TM gives Mn2FeNi2CoAl2 (#115) (same cell size and shape as Mn2FeIr2CoAl2) a D(E) averaged from about 0.2 eV below to about 0.2 eV above EF of 0.446 states/eV per atom, a spin polarization P close to the Fermi level of 96.12 % and a largest on-site spin moment of 3.098 μB. MEAM (force field) predicts that VPd2 (#71) ((010) in-plane biaxial strain of +1%) has an atomic volume of 14.5 Å³/atom. Experimentally, unstrained VPd2 (Immm) has a volume of 14.18 Å³/atom (diffraction). r²SCAN predicts that Y6Au4AlGa (Fmmm) has an atomic volume of 23.1 Å³/atom. HSE06 predicts that Hf3InP (#63) has an atomic volume of 20.8 Å³/atom.